Computed values

| Compound | Space group | System | Theory | Result | experiment |
|---|---|---|---|---|---|
| ordered Mg0.25Zn0.75Se | P-43m | - | r2SCAN, at 300 K with vibrations | equilibrium volume at 300 K (r2SCAN + phonons) 23.81 Å³/atom | - |
| C40 NbSi2 | P6222 | - | r2SCAN, Reuss's bound at 300 K | r2SCAN Reuss-averaged bulk modulus at 300 K 176.4 GPa | bulk modulus 191.5 GPa (single crystal, resonant ultrasound spectroscopy) |
| AgCd2InS4 | I-42m | (001) surface plane | r2SCAN+rVV10 | surface energy γ 0.69 J m⁻² | - |
| CsCu3O2 | P-3m1 | - | DFT (r2SCAN) | crystallographic density D_x 4.69 g cm⁻³; energy relative to the most stable decomposition products -14 meV atom⁻¹; cohesive energy of the solid 3.82 eV per atom | - |
| Ho3O4I | Cmcm | - | DFT (r2SCAN) | ε(0) 11.8 | - |
| L12 Ni3Pt | - | - | r2SCAN, with independent particles | film extinction coefficient at 365 nm 3.05; Re(ñ) of the film at 365 nm 1.41 | - |
| Zr3C2S | P63/mmc | - | linear response in r2SCAN | λ_ep (r2SCAN, with any SOC correction) 0.18 | - |
| BiWSbO6 | C2 | temperature: 300, mass of: Sb, mass: 209.0 | Boltzmann equation in r2SCAN, with Sb's mass set to 209 | orientation-averaged phonon thermal conductivity at 300 K from the Boltzmann transport equation using r²SCAN and a modified mass for one element 2.79 W m⁻¹ K⁻¹; r2SCAN Boltzmann-transport lattice thermal conductivity κ_l along the best-conducting direction at 300 K after mass substitution on one element 3.65 W m⁻¹ K⁻¹; minimum over directions of the lattice thermal conductivity κ_l at 300 K from r2SCAN Boltzmann transport with mass substitution on one element 1.62 W m⁻¹ K⁻¹; ratio of maximum to minimum directional lattice thermal conductivity at 300 K from the Boltzmann transport equation with r2SCAN and an altered atomic mass for one element 2.25; direction-averaged κ_L at 300 K without isotope scattering (r2SCAN phonon BTE, modified atomic mass for one element) 2.80 W m⁻¹ K⁻¹; average phonon linewidth-to-frequency ratio at 300 K from the r2SCAN Boltzmann transport equation with the mass of one element modified 2.90 % | - |
| Tl4PbSe3 | I4/mcm | - | hybrid DFT (HSE06) | computed minimum vertical gap between the valence and conduction bands 0.07 eV | Tl4PbSe3 (tetragonal, P4/ncc): band gap 0.34 eV (single crystal, ellipsometry / UV-vis diffuse reflectance) |
| Heusler Co2MnGa | Fm-3m | (331) surface plane | DFT (r2SCAN) | surface energy γ 2.22 J m⁻² | - |
| ordered ZnTe0.5S0.5 | I-42d | temperature: 600, bands: hse06, carriers: holes, doping: 19 | AMSET without the carriers' screening of phonons (r2SCAN's bands fitted to HSE06's, with spin-orbit coupling) | thermoelectric power from AMSET for 10¹⁹ holes/cm³ at 600 K 381 μV K⁻¹; p-type PF_max (AMSET, 600 K) 9.2 μW/(cm K²); maximum p-type power factor along the best axis at 600 K from AMSET 11.4 μW/(cm K²); p-type power factor anisotropy at 600 K (AMSET, best-axis peak over worst-axis value at the same doping) 1.5; maximum p-type thermoelectric figure of merit at 600 K (assumed κ_L) 0.36 | - |
| CuCd2GaTe4 | I-4 | - | HSEsol | ε_∞ 8.39; frequency of the lowest Γ-point optical mode 44 1/cm; max. Gamma-point phonon frequency (incl. LO/TO splitting) 224 1/cm | - |
| Er2FeGe4 | Amm2 | - | Meep, on r2SCAN | wire-grid polarisation extinction ratio for 365 nm light 33.5 dB; 365 nm transmittance as a wire-grid polarizer 65 % | - |
| Cu2TiSe3 | C2/m | - | an optimally tuned hybrid with spin-orbit coupling | computed bandgap 0.98 eV | - |
| AgCuAl2S4 | I-42m | - | rev-vdW-DF2 | V/N 19.8 Å³/atom | - |
| Ga2SiSe | I-42d | - | DFT (r2SCAN) | V/N 23.1 Å³/atom | - |
| Cu2InGaTe4 | I-4 | temperature: 600, bands: hse06, carriers: holes, doping: 19 | perturbation theory (r2SCAN) | ε_∞ (AMSET input) 11.8 | - |
| CrTi3Te6 | R-3 | - | DFT (r2SCAN) | mean imaginary relative permittivity ε″ due to interband transitions in the 800–2500 nm range 17.8; spectrally averaged (700–1350 nm) volume-normalised absorption of a small nanosphere in water 6.2 μm² per μm³; spectrally averaged (400–700 nm) volume-normalised absorption of a small nanosphere in water 15.0 μm² per μm³ | - |
| Rh2Pt7 | P-31m | - | r2SCAN+rVV10 | net magnetic moment μ 0.52 μB/atom | - |
| Nb6Co16Si7 | Fm-3m | - | DFT (r2SCAN) | V/N 12.0 Å³/atom | - |
| Mg3MoO6 | R3 | - | G0W0@r2SCAN | electron energy at the onset of rapid impact ionization from G0W0 9.92 eV; computed G0W0 band gap used for the impact ionization rates 4.69 eV; one-shot GW lifetime of electrons 15 eV above the bottom of the conduction band 1.93 fs | - |
| TaSi | Pnma | - | DFT (r2SCAN) | spin polarization of the current (negative for minority spin) 0.00 %; min. plasma freq. over all directions 4.40 eV; maximum directional plasma frequency ω_p,max 6.20 eV; ρλ product 11.3 10⁻¹⁶ Ω m²; resistivity–mean free path product along the most favorable axis 7.6 10⁻¹⁶ Ω m²; ρλ figure of merit along the least favorable axis 15.1 10⁻¹⁶ Ω m² | - |
| La3B2N4 | Immm | - | DFT (r2SCAN) | V/N 14.2 Å³/atom | - |
| Sc5In2O2 | Imma | - | DFT (r2SCAN) | heat of formation -1.69 eV per atom | - |